Simulation summary

Within MACE-MPA-0 (machine-learned potential), CaCu4Tl (F-43m) is found to have an atomic volume of 16.4 Å3/atom.
In experiments on NbN (P-6m2), the volume is 10.44 Å³/atom (diffraction). WC-type niobium nitride was studied in HSEsol, where its atomic volume equals 10.5 Å3/atom.
Y6Co4NiPd (I4/mmm) (-2.4% uniaxial deformation along [100]) was studied in r2SCAN meta-GGA, where its atomic volume equals 19.5 Å3/atom.
gallium(III) telluride (Imm2) was studied in r2SCAN meta-GGA, where its atomic volume equals 32.3 Å3/atom.
V6CuPd (Pm-3) was studied in r2SCAN meta-GGA, where its atomic volume equals 13.2 Å3/atom.
Within TM, Mg3CuAl3Si2 (P-62m) is found to have an atomic volume of 16.5 Å3/atom.
CaLaZn4 (F-43m) was studied in N12, where its atomic volume equals 20.3 Å3/atom.
PdAuNiSn2 (P3m1) was studied in DFT (PBEsol), where its atomic volume equals 18.0 Å3/atom.